{"formula": "α-MoO3", "sg": "#62", "case": "two-dimensional crystal, 1 layer thick", "xc": "DFT (LDA)", "CBM depth below vacuum [eV]": 7.17, "experiment": "MoO3 (Pnma): electron affinity = 6.4 eV"}
{"formula": "GeSi3C3Sn", "sg": "Pm", "xc": "PBE+D3", "near-Fermi-level density of states (DOS, window half-width ≈ 0.4 eV) [states/eV per atom]": 0.082}
{"formula": "ordered Sc0.5Al0.5N(010) surface", "sg": "#12", "case": "7.6 Å thick layer", "xc": "revPBE", "IP [eV]": 3.45}
{"formula": "Ag2Se (silver selenide)", "sg": "#63", "case": "(010) surface plane, 7.8 Å thick layer", "xc": "DFT-PBE", "CBM depth below vacuum [eV]": 4.05}
{"formula": "A-type Eu2O3", "sg": "P-3m1", "case": "(0001) surface, 6.0 Å film", "xc": "DFT-PBE", "near-Fermi-level density of states (DOS, window half-width ≈ 0.2 eV) [states/eV per atom]": 1.524, "spin polarization around the Fermi energy [%]": 100, "largest atomic spin magnetic moment [μB]": 6.090}
{"formula": "intermetallic CoRuCu2Al8", "sg": "#139", "xc": "TPSS", "near-Fermi-level density of states (DOS, window half-width ≈ 0.4 eV) [states/eV per atom]": 0.418}
{"formula": "GaAlIn4P3As3", "sg": "#8", "xc": "PET-OMat-S+D3(BJ) (machine-learned potential)", "polycrystalline longitudinal sound velocity [km/s]": 4.654, "transverse sound velocity v_t of the polycrystalline aggregate [km/s]": 2.538, "Debye temperature from elastic constants [K]": 287.9}
{"formula": "Li2ZnVO4 (lithium zinc vanadium oxide)", "sg": "#187", "case": "neutral vacancy on the vanadium sublattice, 32-atom cell, chemical potentials of the pure elements", "xc": "DFT-PBE", "energy of formation [eV]": 6.16}
{"formula": "HgCd2S2Te(11-20) surface", "sg": "#156", "case": "8.6 Å thick layer", "xc": "DFT-r2SCAN", "average nearest-neighbor distance ⟨d_NN⟩ [Å]": 2.543, "distance between the top and bottom atomic planes of the slab [Å]": 7.641}
{"formula": "AuTlSe2 (gold thallium selenide)", "sg": "#119", "case": "(100) surface plane, 9.1 Å thick layer", "xc": "DFT (LDA)", "remark": "doubtful: the cells may differ in a second way, such as a distortion that only some of them made, so their differences needn't come from the stated change", "work function φ [eV]": 4.89}
{"formula": "Sc3AlGa2N6 (scandium aluminum gallium nitride)", "sg": "#12", "case": "neutral vacancy on the Ga sublattice, supercell of 36 atoms", "xc": "DFT-PBE", "average outward displacement of the defect's nearest neighbors [Å]": 0.116, "maximum change in position of a host atom [Å]": 0.142}
{"formula": "CrSiTe3", "sg": "#148", "xc": "DFT (LDA)", "largest atomic spin magnetic moment [μB]": 2.880, "experiment": "ordered moment = 2.8 μB (rhombohedral van der Waals layered, single crystal, for Cr, 2 K, isothermal magnetization)"}
{"formula": "intermetallic CrSn2(0001) surface", "sg": "#180", "case": "12.4 Å thick layer", "xc": "PET-OMat-S (machine-learned potential)", "surface formation energy [J/m2]": 0.35}
{"formula": "TiTaGe2 (titanium tantalum germanide)", "sg": "#38", "case": "(010) surface plane, 6.0 Å thick layer", "xc": "DFT (LDA)", "surface formation energy [J/m2]": 1.93}
{"formula": "intermetallic Pt2AgCu3(010) surface", "sg": "#38", "case": "3.7 Å thick layer", "xc": "DFT-PBEsol", "work function φ [eV]": 4.77}
{"formula": "Cs4Pb2SnGeI12", "sg": "Pm", "xc": "SevenNet-0 (machine-learned potential)", "maximum phonon frequency at Γ (simulation cell) [cm^-1]": 132.9, "excess enthalpy over a mechanical mixture of Pmc21 Cs2PbSnI6 and Pmc21 Cs2PbGeI6 [meV atom⁻¹]": 0.603}
{"formula": "AlGa2PAs2", "sg": "#44", "case": "neutral P-on-As antisite defect, 30-atom cell, chemical potentials of the pure elements", "xc": "AM05", "remark": "doubtful: it includes the strain energy of another functional's geometry", "energy of formation [eV]": -0.16}
{"formula": "B1 AlN", "case": "C substituting for N, x_C = 3.7%", "xc": "DFT-PBE", "remark": "doubtful: the moment doesn't fit the electron count, so bands are partly filled on this k-mesh", "total magnetic moment per cell [μB]": 0.784, "largest atomic spin magnetic moment [μB]": 0.154}
{"formula": "Ti2CoAuGe2", "sg": "Pmn21", "case": "Zn substituting for Au, 1 in 4", "xc": "PET-OMat-S (machine-learned potential)", "substitutional energy [eV]": 0.02}
{"formula": "Ge2Sb4SeTe7", "sg": "#8", "case": "two-dimensional crystal, thickness of 2 layers", "xc": "r²SCAN+rVV10", "remark": "doubtful: the gap is so narrow that the bands may be crossed or inverted", "calculated direct band gap [eV]": 0.074}
{"formula": "TiIrO4", "sg": "Cmmm", "case": "neutral Ti vacancy, 24-atom cell, from the pure elements", "xc": "DFT-r2SCAN", "remark": "doubtful: it includes the strain energy of another functional's geometry", "energy of formation [eV]": 10.59}
{"formula": "VFeS2Te2", "sg": "#8", "xc": "PBE+D3(BJ)", "mean interlayer spacing ⟨d⟩ [Å]": 5.997}
{"formula": "ordered Ta0.4Nb0.6N", "sg": "#38", "case": "C substituting for N (site 1 of 3), x_C = 10%", "xc": "DFT-PBE", "remark": "doubtful", "near-Fermi-level density of states (DOS, window half-width ≈ 0.4 eV) [states/eV per atom]": 0.223}
{"formula": "TiSb2 (titanium antimonide)", "sg": "#140", "case": "neutral vacancy on the Sb sublattice, Ti-rich limit, 24-atom supercell", "xc": "DFT-r2SCAN", "energy of formation [eV]": 1.59}